DFT results

Y5Pb3 (P63/mcm) | r²SCAN | volume 29.4 Å³/atom
Ce3Ga3Ge2O10S3 (P-62c) | SCAN | lattice constant a 10.113 Å | lattice constant c 7.377 Å
Zn$_{2}$In$_{2}$S$_{5}$ (R3m, rhombohedral) | GGA-PBEsol | calculated band gap 0.15 eV; vs measured: band gap = 2.65 eV (IIIa, 77 K, direct, E perpendicular to c, reflection)
2H-zinc sulfide | BLYP | isotropic shear modulus 32.3 GPa | isotropic Young's modulus 82.1 GPa | isotropic Poisson's ratio 0.272 | elastic constant C11 106 GPa | elastic constant C12 42.5 GPa | elastic constant C13 30.3 GPa; vs measured: shear modulus = 33.3 GPa (single crystal), Young's modulus = 87.3 GPa (single crystal), Poisson's ratio = 0.31 (single crystal), C11 = 131.2 GPa, C12 = 59 GPa (single crystal, ultrasonic), C13 = 45 GPa (single crystal, ultrasonic)
L12 CoPt$_{3}$ | LAK | lattice constant a 3.936 Å; vs measured: a = 3.831 Å (Cu3Au (L1_2) type, ordered at 700 C)
crednerite (CuMnO$_{2}$) | GGA-PBEsol | spin moment of Mn 3.04 μB; vs measured: ordered moment = 3.03 μB (for Mn, 4 K, neutron powder diffraction)
rock-salt RbCl (Fm-3m), on the r2SCAN+rVV10 structure | r2SCAN+rVV10 with independent particles and G0W0's gap | electronic permittivity 2.19; vs measured: electronic permittivity = 2.19 (rock-salt, square of optical refractive index)
PbFeO(BO$_{3}$) (Pnma, orthorhombic) | r2SCAN0 | lattice constant a 7.171 Å | lattice constant b 5.961 Å | lattice constant c 8.183 Å; vs measured: a = 7.009, b = 5.941, c = 8.334 Å (X-ray diffraction, on the paper's own axes)
SrHI$_{3}$O$_{9}$ (P2$_{1}$/c, monoclinic) | vdW-DF-cx | formation energy -0.95 eV/atom
rock-salt lead selenide (Fm$\bar{3}$m, cubic), after r2SCAN+rVV10 structural relaxation | GGA-PBEsol (remark: on the structure from r²SCAN+rVV10) | electronic permittivity 23.6; vs measured: electronic permittivity = 25.2 (rock-salt)
Ag3VO4 (C2/c) | vdW-DF2 | volume 16.4 Å³/atom; vs measured: volume = 14.55 Å³/atom (153 K, diffraction)
alpha-Cd3P2 (P42/nmc) | rev-vdW-DF2 | calculated band gap 0.00 eV; vs measured: band gap = 0.5 eV
NaCl-type lanthanum monosulfide | revPBE+D3 | bulk modulus 88 GPa; vs measured: bulk modulus = 89 GPa (powder, synchrotron X-ray diffraction in a diamond anvil cell)
cubanite (CuFe$_{2}$S$_{3}$) (Pnma, orthorhombic) | r2SCAN+rVV10 | elastic constant C33 112 GPa | elastic constant C44 25.3 GPa | elastic constant C66 18.6 GPa
kyawthuite (bismuth antimonate) | PBE0 | highest phonon at Γ with LO-TO splitting 803 cm⁻¹
FeGe2 (I4/mcm) | GGA-PBE | spin moment of Fe 1.43 μB; vs measured: ordered moment = 1 μB (for Fe, 4.2 K, approximate)